Compound & Space group & Method & V/N [Å³/atom] & experiment \\
\hline
orthorhombic ZnSiN$_{2}$ & Pna2$_{1}$ & PET-OMAD-S (machine-learned potential) & 10.3 & - \\
2H-Si & - & PET-OMat-S (machine-learned potential) & 20.4 & Si (Fd-3m): volume 20.02 Å³/atom (300 K, diffraction) \\